First-principles data

* InB5N6 (P-62m), at p = 2 GPa: r²SCAN+D3(BJ) mean electron mass 0.36 m_e
* PtRu2GaAl2 (Cmmm): r2SCAN meta-GGA density of states at the Fermi level 0.201 states/eV per atom
* HfS2 (Fm-3m): DFT-LDA energy of formation -1.41 eV/atom
* ZrSnSe4 (P2/m), (100) biaxial strain, ε = -3%: DFT-LDA energy relative to the unstrained cell 15.05 meV/atom, mean in-plane stress, positive in tension -3.486 GPa
* ZrTiS2Se2, 2D sheet, uniaxially strained by +2% along a shortest lattice vector, transverse dimensions unchanged: DFT (PBEsol) work function 5.46 eV
* ordered Ta0.5Nb0.5N (P-6m2), +1.5% axial strain in the [11-20] direction: PET-OMat-S (machine-learned potential) energy relative to the unstrained cell 3.983 meV/atom, uniaxial stress, positive in tension 7.703 GPa
* Zr2WTiO8 (Pm): DFT (PBEsol) (remark: doubtful) net moment 0.00 μB/atom
* PdPt3Ge4 (Pm), +1.5% biaxial strain in the (010) plane: DFT (PBE) volume 17.0 Å³/atom
* W4Ta (R-3m): DFT (PBEsol) volume 16.0 Å³/atom
* PtPd2NiSi4 (Pm): BLYP density of states within about 0.2 eV of the Fermi level 0.262 states/eV per atom
* Pt2GeSi (Pmc21), +1.5% biaxial strain in the (001) plane, other dimensions held: DFT (PBE) calculated band gap 0.00 eV
* thortveitite-type In2Ge2O7, (001) biaxial strain, ε = +1.5%: DFT (PBEsol) volume 13.2 Å³/atom; vs expt.: unstrained In2Ge2O7 (C2/m): volume 12.54 Å³/atom (diffraction)
* CeLaRu4 (F-43m): DFT (PBEsol) energy of formation -0.14 eV/atom
* PbSiC2 (P3m1): PET-OMAD-S (machine-learned potential) energy of formation 0.86 eV/atom
* Mn2SiO4 (Fd-3m), constrained to the Co2SiO4 lattice: DFT-LDA net moment 1.25 μB/atom
* GaAl2PAs2 (I-4m2), (001) biaxial strain, ε = +3%: GFN1-xTB (tight binding) (remark: without LO-TO splitting) top optical phonon 370 cm-1